First-principles data

Within MACE-MPA-0 (machine-learned potential), SrTi2SnO6 [Fm-3m] is found to have a compression modulus of 183 GPa. Within GGA-PBE, B1 Co1 Fe1 [Ima2, No. 46] ((001) biaxial strain, ε = +1.5%) is found to have a density of states within about 0.2 eV of the Fermi energy of 0.705 states/eV per atom, a spin polarization near E_F of -23.74 % and a largest local spin magnetic moment μ_spin of 2.000 μ_B. MgZnTi2O6 [C2/c] was studied in rSCAN, where its conduction-band effective mass equals 2.56 m0. Within GGA-PBE, a sheet of PbO (+0.75% biaxial strain in its plane) is found to have an ionisation energy of 4.47 eV. WC-type MoP (-2.4% (0001) biaxial strain, out-of-plane dimension fixed) was studied in WC, where its density of states within about 0.2 eV of the Fermi energy equals 0.343 states/eV per atom, its average v_F equals 6.890 10⁵ m/s, its strain energy E_s equals 26.15 meV per atom and its mean in-plane stress (negative in compression) equals -13.12 GPa. Within rev-vdW-DF2, LiCl [Pm-3m] is found to have a theoretical E_g^dir of 5.152 eV. Experimentally, LiCl (Fm-3m) has a band gap of 9.4 eV. ordered Zn₀.₅Cd₀.₅O [P4/mmm, No. 123] ((100) biaxial strain, ε = +1.2%) was studied in rev-vdW-DF2+U, where its density of states within about 0.2 eV of the Fermi energy equals 0.120 states/eV per atom, its strain energy E_s equals 2.275 meV per atom and its mean in-plane stress (negative in compression) equals 2.787 GPa. Within GGA-PBEsol, wolframite-type NiWO₄ is found to have a cell volume per atom of 10.4 Å3/atom. In the lab, NiWO4 (P2/c) shows a volume of 10.65 Å³/atom (diffraction).